Computed values

Calculations on Y₃Fe₂B₂N₃ in I4/mmm, tetragonal with GGA-PBEsol yield a volume of 11.8 Å³/atom.
Measurements on Rb2KRhF6 (Fm-3m) find a volume of 17.48 Å³/atom (diffraction). With r2SCAN+D3(BJ), we obtain for Rb2KRhF6 in Fm-3m a volume of 17.4 Å³/atom.
Calculations on ordered Hf₀.₂₅Zr₀.₅Ti₀.₂₅SiO₄ in P-4m2, tetragonal with MACE-MPA-0+D3(BJ) (machine-learned potential) yield a volume of 10.8 Å³/atom.
With HISS, we obtain for Sc₄SnSe₂S in Imma, orthorhombic a volume of 20.8 Å³/atom.
In experiments on La2Sb (I4/mmm), the volume is 32.32 Å³/atom (diffraction). With r²SCAN, we obtain for La₂Sb in P4/nmm, tetragonal a volume of 33.5 Å³/atom.
With r2SCAN+D3(BJ)-ATM+SOC, we obtain for CaMgAgAu₄ in I-4m2, tetragonal a volume of 19.0 Å³/atom.
With SevenNet-0 (machine-learned potential), we obtain for NbWPd₂Si₂ in P2₁/m, monoclinic a volume of 15.0 Å³/atom.
Calculations on LaNiGe₂ in Cmcm, orthorhombic with PET-OMat-S (machine-learned potential) yield a volume of 19.5 Å³/atom.
Calculations on Pb2SeBr2 in R-3m with r2SCAN+rVV10 yield a volume of 32.7 Å³/atom.
With r2SCAN+D3(BJ), we obtain for ScBi4SbTe9 in Cm a volume of 33.9 Å³/atom.
Calculations on KLiTiCrSe₄ in P2/m, monoclinic with GGA-PBEsol yield a volume of 20.9 Å³/atom.
Calculations on MgCN₂ in R-3m, rhombohedral with PET-OMat-S (machine-learned potential) yield a volume of 11.2 Å³/atom.
With r²SCAN, we obtain for Pd₈Sn₃ in C2/m, monoclinic a volume of 16.2 Å³/atom.
Calculations on Y₆Ga₂Al in P-62m, hexagonal with r2SCAN+SOC yield a volume of 26.9 Å³/atom.
Calculations on Tl2AlGaSe4 in I-42m with PBEsol0 yield a volume of 25.3 Å³/atom.
With r2SCAN+rVV10, we obtain for FeCoPBr in Pmm2 a volume of 17.2 Å³/atom.
Calculations on Au5SnAs2 in Immm with r²SCAN yield a volume of 20.0 Å³/atom.
With SevenNet-l3i5 (machine-learned potential), we obtain for CoPd₂Ni₄ in R3m, rhombohedral a volume of 12.3 Å³/atom.
With BLYP+D3, we obtain for ordered Cd₀.₇₅Zn₀.₂₅O in Cmmm, orthorhombic a volume of 13.2 Å³/atom.
With GGA-PBEsol, we obtain for Mg₃SnSTe₃ in Cm, monoclinic a volume of 25.0 Å³/atom.
Calculations on MgInBi in Pnma with PET-OMat-S (machine-learned potential) yield a volume of 29.5 Å³/atom.
With Stillinger-Weber (force field), we obtain for Cd₂Hg₄S₃Se₃ in Cm, monoclinic a volume of 26.5 Å³/atom.
Calculations on ordered Hf₀.₇₅Zr₁.₂₅O in Imm2, orthorhombic with r²SCAN yield a volume of 15.8 Å³/atom.
With r²SCAN, we obtain for BaWO₃ in Pm-3m, cubic a volume of 13.3 Å³/atom.